At the LDA level, cesium hexafluoroaurate (R3̄m, No. 166) shows a computed Eg of 2.34 eV.

Measurements on unstrained K2CdSnS4 (monoclinic) find a band gap of 2.2 eV. According to HSE06, K₂CdSnS₄ (I4̄2m, No. 121) ((110)-plane biaxial strain: +1.5%) has a computed Eg of 3.10 eV.

Measurements on LaVO4 (monoclinic monazite, P21/c) find a band gap of 3.5 eV (powder). At the HSE03 level, tetragonal lanthanum vanadate (I4₁/amd, No. 141) shows a computed Eg of 4.26 eV.

At the HSE12 level, AgCuZnSiSe₄ (I4̄, No. 82) shows a computed Eg of 1.82 eV.

At the r2SCAN level, LaPt₂Zn₂ (P4/mmm, No. 123) shows a computed Eg of 0.00 eV.

According to PBEsol+SOC, LaAuSi2 (R-3m) has a computed Eg of 0.00 eV.

At the HISS level, Pb2MgSnSe4 (P2/m) (+2.25% uniaxial strain along [010], other dimensions held) shows a computed Eg of 0.32 eV.

According to HISS+SOC, MgRh₂B₂ (I4/mmm, No. 139) has a computed Eg of 0.00 eV.